hybrid DFT (HSE06) predicts that Ga3Cu2La [P6/mmm] ((10-10) plane strained biaxially by +0.8%) has an average volume per atom of 17.8 Å^3/atom.

In the lab, unstrained La2O3 (P-3m1) shows an electronic permittivity of 4 (refractive index squared) and a refractive index of 2. DFT (r2SCAN) predicts that hexagonal La2O3 [P-3m1] (under uniaxial strain of -0.75% in the [1-100] direction) has a lowest zone-center optical phonon frequency (negative if imaginary) of 101.9 cm^-1, a mean high-frequency relative permittivity of 4.449 and a polarization-averaged long-wavelength refractive index of 2.109.

optB88-vdW predicts that Zn6CuMn [P4/mmm] ((001) plane strained biaxially by +2%) has a net magnetization of 0.37 μB/atom.

hybrid DFT (HSE06) gives MgSr2TeO6 [C2/m] an average volume per atom of 12.4 Å^3/atom.

SevenNet-l3i5 (machine-learned potential) gives ZnPd2Ba [R-3m] an elastic stiffness constant C44 of 9.57 GPa, a Voigt-Reuss-Hill Poisson ratio ν_VRH of 0.331, a longitudinal wave speed c_L in a polycrystal of 3.143 km/s, a v_t (polycrystal) of 1.581 km/s and a θ_D^el of 181.9 K.

DFT-PBEsol gives AlYPAs [P3m1] a directional harmonic mean hole mass ⟨1/m_h*⟩⁻¹ of 1.398 m₀.

When HfO2 (monoclinic, P21/c) is measured, the smallest direct gap is 5.61 eV (powder, 300 K, diffuse reflectance). hybrid DFT (HSE06) predicts that HfO2 [C2/m] has a calculated smallest direct gap of 6.899 eV.

DFT-PBEsol predicts that BaBO3 [P1] has a θ_D^el of 287.8 K.

PET-OMat-S (machine-learned potential) predicts that CrCoCu2O4 [C2/m] has an incompressibility of 151 GPa.

optB88-vdW predicts that ZrYSb2 [R-3m] has a N(E) within ~0.2 eV of E_F of 0.564 states/eV per atom and a mean Fermi velocity ⟨v_F⟩ of 4.591 10⁵ m/s.

WC predicts that InCu4Lu [F-43m] has an average volume per atom of 14.8 Å^3/atom.

r²SCAN+SOC gives ZnWO4 [P2/c] (+2% uniaxial strain along [010], other dimensions held) an E_strain of 2.739 meV per atom and a σ_uniaxial (tensile > 0) of 3.833 GPa.

GFN1-xTB (tight binding) predicts that AlB4N5 [I-4m2] ((001) plane strained biaxially by -1.5%) has an E_strain of 6.380 meV per atom and an average of the two in-plane principal stresses (tension taken as positive) of -10.10 GPa.

hybrid DFT (HSE06) predicts that ReLi3O4 [I-42m] (P = 5 GPa) has an average volume per atom of 10.1 Å^3/atom.

As measured, GaNi2Hf (Fm-3m) has a volume of 13.81 Å³/atom (diffraction). SevenNet-l3i5 (machine-learned potential) predicts that GaNi2Hf [Immm] has an average volume per atom of 14.0 Å^3/atom.

SevenNet-0 (machine-learned potential) gives InCaGeH [P3m1] (remark: without LO-TO splitting) a highest-frequency Γ mode without LO–TO splitting of 864 cm^-1.

DFT-PBEsol gives NiP2 [Pnnm] a N(E) within ~0.2 eV of E_F of 0.248 states/eV per atom.

DFT-PBEsol predicts that Al2NP [Cm] has an average volume per atom of 14.7 Å^3/atom.

PBE0 predicts that Al2Ga5P3Sb4 [R3m] has an average volume per atom of 25.1 Å^3/atom.

PBEsol+SOC gives FeAgS2 [I-4] a largest single-site spin moment (m_max) of 3.142 Bohr magnetons and a magnitude of the largest atomic orbital magnetic moment of 0.043 Bohr magnetons.

GW (G0W0 from PBEsol) predicts that Ca6S5Se [C2/m] has a calculated bandgap energy of 3.93 eV.

WC gives Sc4CS3 [I4/mmm] a calculated bandgap energy of 0.00 eV.

LDA (VWN) gives Rh5Nb [Cmmm] ((001) plane strained biaxially by +2.4%) a N(E) within ~0.2 eV of E_F of 0.913 states/eV per atom.

DFT (r2SCAN) gives CrAs2 [C2/m] (under uniaxial strain of +3% in the [001] direction) (remark: without LO-TO splitting) a highest-frequency Γ mode without LO–TO splitting of 353 cm^-1.